Computed values

Q: What does r2SCAN meta-GGA give for Al₃As₂P (P3m1, #156)?
A: The directionally averaged hole effective mass (harmonic mean) is 0.304 mₑ.

Task: estimate the r2SCAN meta-GGA result for Ti₄AuC₂S (P6̄m2, #187).
Answer: formation energy -1.1 eV atom⁻¹

In the lab, unstrained GaN (zincblende, F-43m) shows a band gap of 3.3 eV (0 K, direct).
Q: What does DD-r²SCANH+SOC give for zinc-blende GaN (F-43m) (+3% shear strain between [110] and [001])?
A: The calculated smallest valence-to-conduction band gap at the same k-point is 3.355 eV.

In experiments on GeSe (Pnma), the volume is 22.91 Å³/atom (diffraction).
Q: What does r²SCAN+rVV10 give for GeSe (germanium(II) selenide) (Cmcm, #63)?
A: The cell volume per atom is 26 Å3/atom.